DFT results

r2SCAN run on Nb2Ti2MoWCo2 (space group Pma2), 2 + 2 superlattice finished: density ρ = 9.399 g/cm3, mean nearest-neighbour (NN) spacing = 2.668 Å, a-axis length = 4.436 Å, length of lattice vector b = 8.844 Å, c-axis lattice parameter = 6.117 Å, mean Mo–neighbor distance (14 nearest neighbors) = 2.881 Å
PET-OMat-S (machine-learned potential) run on LaAg2AlIn (space group I4mm), 1:1 superlattice finished: compression modulus = 67 GPa
LAK run on InVO4 (space group Cmcm) (remark: doubtful) finished: effective mass of electrons = 2.33 m_0
PBEsol+SOC run on B19 TiAu (space group Pmma) finished: net magnetic moment μ = 0.26 μB/atom
r2SCAN run on Hf2TaNbSi2 (space group Pma2), 1:1 superlattice finished: heat of formation = -0.70 eV per atom
PBEsol run on Sc4CuAuZnAl (space group R-3m), 2 + 2 superlattice finished: volume per atom = 18.2 Å3/atom
TASK run on chalcopyrite CuGaSe2 finished: effective mass of electrons = 0.12 m_0
HSE06 run on YHf2N3 (space group P-3m1) finished: calculated Eg = 0.00 eV
LDA run on SrAgBiS3 (space group P21/m) (remark: doubtful: it includes the strain energy of another functional's geometry) finished: heat of formation = -1.02 eV per atom
PET-OMAD-S (machine-learned potential) run on Ba6S5 (space group C2/m) finished: volume per atom = 34.3 Å3/atom
SevenNet-l3i5 (machine-learned potential) run on MgZnC (space group R-3m), 4 + 4 superlattice finished: Hill-averaged shear modulus GH = 74.92 GPa, polycrystalline Young's modulus (Hill) = 185.4 GPa, Poisson's ratio from the Hill-averaged bulk and shear moduli = 0.237, polycrystalline longitudinal sound velocity = 6.830 km s⁻¹, aggregate shear-wave velocity VS = 4.008 km s⁻¹, θD from the mean sound velocity = 576.7 K
PBEsol run on AmOCl (space group P4/nmm) finished: heat of formation = -2.80 eV per atom; vs expt.: formation enthalpy -227.6 kcal/mol (298 K)
PBEsol run on MgIrZn (space group Amm2) finished: calculated Eg = 0.00 eV
PBEsol run on PtGe2 (space group Fm-3m) finished: volume per atom = 18.0 Å3/atom; vs expt.: PtGe2 (Pnnm): volume 17.39 Å³/atom (diffraction)
PBEsol run on Si2SnGe (space group P-4m2), 1:1 superlattice finished: θD from the mean sound velocity = 372.7 K
PBEsol run on Ti2CoAl2 (space group I4mm) finished: electronic density of states near the Fermi level (within about 0.4 eV) = 0.807 states/eV per atom
r2SCAN-L run on NiCo3Al2 (space group P4/mmm) finished: calculated Eg = 0.00 eV
r2SCAN run on MgZnSbN3 (space group Cm), 2:2 superlattice finished: volume per atom = 13.2 Å3/atom
r2SCAN run on CaSn2Se3 (space group P-3m1) finished: heat of formation = -1.01 eV per atom
LDA run on RhAuCd4 (space group P4/mmm) finished: electronic density of states near the Fermi level (within about 0.4 eV) = 0.352 states/eV per atom
PET-OMAD-S (machine-learned potential) run on AgAlGaS3Br (space group Pm), 2:2 superlattice finished: compression modulus = 34 GPa
r2SCAN run on BaMg2AuZn (space group I4mm) finished: heat of formation = -0.40 eV per atom
PBEsol run on TiGeO4 (space group P21), 4 + 4 superlattice (remark: doubtful) finished: hole effective mass mh* harmonically averaged over directions = 3.381 m_0
MACE-MPA-0 (machine-learned potential) run on TaCoPtAl (space group Pmma) finished: Hill-averaged shear modulus GH = 66.34 GPa, polycrystalline Young's modulus (Hill) = 180.5 GPa, highest Γ-point phonon frequency of the simulation cell = 332.3 1/cm, Poisson's ratio from the Hill-averaged bulk and shear moduli = 0.361, polycrystalline longitudinal sound velocity = 4.785 km s⁻¹, aggregate shear-wave velocity VS = 2.234 km s⁻¹